Q: What does r2SCAN give for Cu2InAlSe4 (I-4, #82)?
A: The volume is 23.1 Å³/atom.

Q: What does PBEsol give for Be8SeO7 (P3m1, #156)?
A: The directionally averaged hole effective mass (harmonic mean) is 0.762 m₀, the Hill shear modulus is 114.1 GPa, the E_VRH is 282.4 GPa, the maximum phonon frequency at Γ (simulation cell) is 902.0 cm⁻¹, the energy of mixing ΔE_mix (reference states: BeO and BeSe, both in space group P63mc) is 235.0 meV/atom and the ν (Hill average) is 0.237.

Q: What does r2SCAN+SOC give for ScPd2Sb (I4/mmm, #139)?
A: The E_f is -0.87 eV/atom.

Q: What does rev-vdW-DF2 give for tetradymite-type Bi2Te2Se?
A: The calculated Eg (direct) is 0.177 eV.
In experiments on Bi2Te2Se (R-3m), the band gap is 0.28 eV (kawazulite, rhombohedral tetradymite-type, 295 K, infrared transmission).

Q: What does HSE12 give for ZnSe (I4/m, #87)?
A: The calculated bandgap is 2.68 eV.
In experiments on ZnSe (F-43m), the band gap is 2.58 eV (298 K).

Q: What does r2SCAN give for ScZrTi2P2 (I4mm, #107)?
A: The density of states within about 0.2 eV of the Fermi energy is 0.686 states/eV per atom, the ħω_p (directional average) is 3.592 eV, the ħω_p,ab is 4.046 eV, the c-axis Drude plasma frequency is 2.443 eV, the ρ0λ averaged over transport directions is 13.94 10⁻¹⁶ Ω m² and the basal-plane ρλ is 10.99 10⁻¹⁶ Ω m².

Task: estimate the rVV10 result for Ge3Se2S (P-1, #2) (remark: doubtful: it relaxed to a cell whose proportions differ from the given one's by over 8%).
Answer: E_f -0.29 eV/atom

Q: What does r2SCAN give for scheelite-type SrMoO4?
A: The calculated bandgap is 4.12 eV.

Task: estimate the rev-vdW-DF2 result for K4SnPbSe2Te2 (Pm, #6).
Answer: CBM effective mass 0.35 m₀

Q: What does HSE03 give for Gd3GaC (Pm-3m, #221)?
A: The volume is 24.0 Å³/atom.

Task: estimate the r2SCAN result for RuRh3 (Pmmm, #47).
Answer: elastic Debye temperature θD 527.6 K
In experiments on Rh0.75Ru0.25 (alloy, Fm-3m), the Debye temperature is 396.9 K (calorimetric, from 1.4 to 4.2 K data, low-temperature specific heat).

Task: estimate the LDA result for K3F2Br (Immm).
Answer: calculated bandgap 4.28 eV

Q: What does r2SCAN give for LaIrAs2 (R-3m, #166)?
A: The bulk modulus B0 is 123 GPa.

Task: estimate the SevenNet-0 (machine-learned potential) result for WNi2 (Immm, #71) (under biaxial strain of +2% in the (001) plane) (remark: without LO-TO splitting).
Answer: highest optical phonon frequency at Γ 230 cm⁻¹

Q: What does PBEsol give for MgZnSe2 (R3m, #160) (under biaxial strain of -3% in the (0001) plane) (remark: without LO-TO splitting)?
A: The highest optical phonon frequency at Γ is 310 cm⁻¹.

Task: estimate the r2SCAN+D3(BJ) result for Ga6Se5S (P3m1, #156) (uniaxial ε_[1-100] = +2.4%, ε⊥ = 0).
Answer: E(ε) − E(0) 4.441 meV/atom and stress along the uniaxial loading direction (positive for tension) 2.419 GPa

Q: What does r2SCAN give for KSbS2 (C2/c, #15) (+0.75% [010] uniaxial strain)?
A: The a-axis lattice constant is 8.830 Å, the unit-cell edge length b is 9.270 Å, the unit cell dimension c is 6.900 Å, the calculated density is 3.116 g/cm³, the mean nearest-neighbor separation is 2.636 Å and the minimum distance from S to its nearest neighbors is 2.438 Å.
In the lab, KSbS2 (C2/c) shows a = 8.75, b = 8.98, c = 6.84 Å (on the paper's own axes). In the lab, unstrained KSbS2 (monoclinic, C2/c) shows a density of 3.26 g/cm³ (X-ray density).

Q: What does SevenNet-l3i5 (machine-learned potential) give for BaScHg2Al2 (P-3m1, #164)?
A: The C44 is 13.42 GPa, the ν (Hill average) is 0.343, the polycrystalline longitudinal sound velocity is 3.294 km s⁻¹, the polycrystalline shear wave velocity is 1.609 km s⁻¹ and the elastic Debye temperature θD is 181.8 K.

Task: estimate the CAM-B3LYP result for RbSrBiBr6 (P312, #149).
Answer: volume 43.3 Å³/atom

Q: What does LDA give for BaPt3Ag2 (P6/mmm, #191) (remark: without LO-TO splitting)?
A: The highest optical phonon frequency at Γ is 225 cm⁻¹.

Task: estimate the r2SCAN+D3(BJ) result for Sc3Ru2Si (P4/mmm, #123).
Answer: volume 16.4 Å³/atom

Q: What does r2SCANh give for Hg3ZnSe4 (R3m, #160)?
A: The calculated Eg (direct) is 0.194 eV.

Q: What does PET-OMat-S (machine-learned potential) give for Ag2ZnCl4 (I-42m, #121)?
A: The Hill shear modulus is 4.04 GPa, the E_VRH is 11.06 GPa, the C11 is 16.75 GPa, the C12 is 11.15 GPa, the C13 is 13.55 GPa and the C33 is 18.06 GPa.

Task: estimate the r2SCAN result for SrCaPt2Ga4 (Amm2, #38).
Answer: volume 20.5 Å³/atom

Task: estimate the rVV10 result for Hf4Ta4Se3S (I4mm, #107).
Answer: bulk modulus B0 75 GPa

Q: What does PBEsol give for KRb2ScCl6 (R-3, #148)?
A: The volume is 30.6 Å³/atom.

Q: What does TASK give for BeZn3S2Se2 (Cmm2, #35)?
A: The CBM effective mass is 0.28 m₀.

Q: What does SG4 give for Zr3B4 (Immm, #71)?
A: The density of states within about 0.2 eV of the Fermi energy is 0.469 states/eV per atom.

Task: estimate the r2SCAN result for Pb2AlNbO6 (P4/mmm, #123).
Answer: a-axis lattice constant 3.954 Å, unit cell dimension c 7.825 Å, calculated density 8.556 g/cm³ and mean nearest-neighbor separation 2.087 Å

Task: estimate the r2SCAN result for CsRbTeF6 (P3, #143) (under biaxial strain of +0.5% in the (0001) plane).
Answer: E(ε) − E(0) 0.125 meV/atom and mean in-plane normal stress in the tension-positive convention 0.215 GPa

Q: What does r2SCAN give for InAuZrCl6 (P3m1)?
A: The calculated density is 3.430 g/cm³, the mean nearest-neighbor separation is 2.495 Å, the a-axis lattice constant is 7.464 Å, the unit cell dimension c is 6.178 Å, the mean interatomic distance between indium and its 12 nearest neighbouring atoms is 3.755 Å and the mean interatomic distance between gold and its 12 nearest neighbouring atoms is 3.943 Å.

Task: estimate the rigid-ion Morse (force field) result for Zr3GeO8 (I-42m, #121) (under biaxial strain of -1% in the (110) plane).
Answer: E(ε) − E(0) 2.401 meV/atom and mean in-plane normal stress in the tension-positive convention -3.580 GPa